In$_2$GaAl$_2$Sb$_5$ (R3m, No. 160); DFT (PBE); formation energy: -0.1 eV atom⁻¹
Sn4GeSi7 (Pm); GFN1-xTB (tight binding); lowest ω$_{opt}$(Γ) (< 0 if imaginary): 14.00 cm^-1
TaMoS$_2$Se$_2$ (P3m1, No. 156); PBE+D3(BJ); mean atomic volume: 19 Å^3/atom
Zn$_2$SSe (P$\bar{4}$m2, No. 115); DFT (PBEsol); mean atomic volume: 21 Å^3/atom
rock-salt GaN (Fm$\bar{3}$m, No. 225); DFT-LDA; calculated lowest direct band-gap energy E$_{dir}$: 2.821 eV [experiment: GaN (wurtzite, P63mc): band gap = 3.4 eV (optical)]
NiHg (Pm$\bar{3}$m, No. 221); PW91; electronic DOS in a window of about ±0.2 eV centered on the Fermi energy: 0.602 states/eV per atom; average Fermi velocity: 5.588 10⁵ m/s
LiSrGaP2 (I-4m2); DFT (PBEsol); mean atomic volume: 19 Å^3/atom
VO$_2$ (Fd$\bar{3}$m, No. 227); r2SCAN meta-GGA; net magnetic moment μ: 0.3 μB/atom
In$_2$GaAlSe$_6$ (P$\bar{6}$m2, No. 187); DFT (PBEsol); mean atomic volume: 24 Å^3/atom
Li$_2$GeMoSe$_6$ (R$\bar{3}$, No. 148); DFT (PBEsol); formation energy: -0.4 eV atom⁻¹
Hf$_5$Zr$_3$N$_8$ (Cm, No. 8), -3% strain along the [010] axis, no transverse cell relaxation; DFT (PBEsol); electronic DOS in a window of about ±0.4 eV centered on the Fermi energy: 0.290 states/eV per atom; tension-positive uniaxial stress: -16.19 GPa
Ta$_4$Co$_6$RhCu (Cm, No. 8), under biaxial strain of -1.6% in the (100) plane; DFT (PBEsol); unit-cell parameter a: 8.487 Å; b-axis lattice constant: 4.685 Å; c-axis lattice parameter: 7.542 Å; density: 13.78 g/cc; average nearest-neighbor distance: 2.444 Å; shortest bond length from Co to its first coordination sphere: 2.305 Å
MgCd$_2$HgS$_4$ (P1, No. 1); PBE+D3(BJ); calculated electronic band gap: 1.2 eV
Ti$_3$W$_2$Al$_{11}$ (P4mm, No. 99), -1.6% [110] uniaxial strain; PET-OMat-S (machine-learned potential); mean atomic volume: 15 Å^3/atom
Ag2BiS3 (P21/c); DFT (PBEsol); density: 6.186 g/cc; average nearest-neighbor distance: 2.424 Å; unit-cell parameter a: 6.887 Å; b-axis lattice constant: 6.900 Å; c-axis lattice parameter: 13.61 Å; angle between the a and c axes of the conventional cell: 120.1 °
calcite-type GaBO$_3$ (R$\bar{3}$c, No. 167), under biaxial strain of +2.4% in the (0001) plane; DFT (PBEsol) (remark: doubtful: two programs disagree under PBEsol); elastic strain energy: 14.31 meV/atom